Within r2SCAN meta-GGA, P3Ti4 (space group I-43d) is found to have an E_f of -1.2 eV atom⁻¹. Within HSEsol, K8NaAg7Bi8Cl40 (space group C2) is found to have a calculated bandgap of 3.6 eV. Within G0W0@r2SCAN (with r2SCAN's spin-orbit coupling added), GeSe4Sr2 (space group P21/m) is found to have a calculated min. direct gap (G0W0, incl. SOC) of 2.89 eV and a calculated energy difference between the lowest direct and fundamental quasiparticle gaps (G₀W₀ including spin–orbit coupling) of 0.02 eV. Within GGA-PBEsol, a dilute La dopant in C3HfTi2 (space group Immm) is found to have an enthalpy of solution of La substituting for Hf of 4.07 eV, an enthalpy of solution of La substituting for Hf at the solubility limit of 4.38 eV and a volume change per La atom substituting for Hf of 11.9 Å3. Cr7Ho8MoO32 (space group I222) was studied in r2SCAN+U, where its average volume per atom equals 13 Å^3/atom. the (1 0 1) AgCuHgSnTe4 surface (space group I-4) was studied in the study of adsorption in HSE06 (starting from r2SCAN+rVV10's structures), where its HSE06-calculated oxygen adsorption energy ΔE_O equals 1.71 eV. The (201) surface of Y3CuSn2 (space group Pnma) was studied in r2SCAN+rVV10, where its vacuum work function equals 3.8 eV. N5O2Zr5 (space group C2/m) was studied in r2SCAN meta-GGA, where its ρ equals 6.45 g cm⁻³, its energy relative to competing phases equals 58 meV/atom, its cohesive energy per atom equals 7.11 eV atom⁻¹ and its total density of states (TDOS) at EF equals 0.09 per eV per atom. GeN2Sr (space group P21/c) was studied in r2SCAN+rVV10, where its E_f equals -0.8 eV atom⁻¹. Within r2SCAN meta-GGA, Al5Cu2Y (space group Immm) is found to have an E_f of -0.4 eV atom⁻¹. Within HSE06 with spin-orbit coupling where it matters, at 300 K, Ba3ZnSb2O9 (space group P63/mmc) is found to have an electron density-of-states effective mass (HSE06) of 0.32 m_0. Ba2V2O7 (space group P-1) was studied in r2SCAN+U, where its ρ equals 4.50 g cm⁻³ and its energy relative to competing phases equals -19 meV/atom. Within a search for surface states (r2SCAN), BeHg3Se4 (space group I-42m) (remark: may differ on a face or cut of like energy) is found to have a calculated band gap narrowing due to unoccupied surface states of 0.00 eV, a calculated energy by which filled surface states extend into the bandgap of 0.00 eV and a calculated part of the energy gap Eg taken up by surface states of 0.00 eV. the (1 1 1) HfIn2Mg surface (space group P4/mmm) was studied in RPBE, where its adsorption energy of intact H2O (RPBE) equals -0.45 eV. Within r2SCAN meta-GGA, the (1 0 1) L10 AuCu surface is found to have an Ead (intact NH3, r2SCAN) of -0.51 eV. In2Li3 (space group R-3m) was studied in r2SCAN meta-GGA, where its average volume per atom equals 19 Å^3/atom. When In2Li3 (R-3m) is measured, the volume is 19.18 Å³/atom (diffraction). FeTe (space group Cmme) was studied in r2SCAN+rVV10, where its average volume per atom equals 25 Å^3/atom. In the lab, FeTe (P63/mmc) shows a volume of 17.67 Å³/atom (diffraction). Within DD-RSH-CAM, Ba3Ho2O6 (space group I4/mmm) (remark: 4f levels left out) is found to have a calculated bandgap of 5.3 eV. B2Ir2Sr (space group Fddd) was studied in r2SCAN meta-GGA, where its E_f equals -0.7 eV atom⁻¹. Within r2SCAN meta-GGA, the Mn_i defect in Ba2O5Y2 (space group C2/m) is found to have a V(host + one Mn atom) − V(host) of 62.0 Å3 and a change in total magnetic moment of the cell on adding one Mn atom of 3 μB. Within r2SCAN meta-GGA, LuO4V (space group Cmcm) is found to have an average volume per atom of 14 Å^3/atom. In the lab, LuO4V (I41/amd) shows a volume of 12.80 Å³/atom (298 K, diffraction). Within r2SCAN meta-GGA, the (1 1 0) cubic MgO6Sr2W surface is found to have a specific surface energy of 1.3 J/m2. Al2O5Sn (space group Cmcm) was studied in evGW0 from r2SCAN, where its minimum direct band gap (evGW0) equals 6.67 eV. AgS2 (space group Pa-3) was studied in r2SCAN+rVV10, where its E_f equals -0.1 eV atom⁻¹.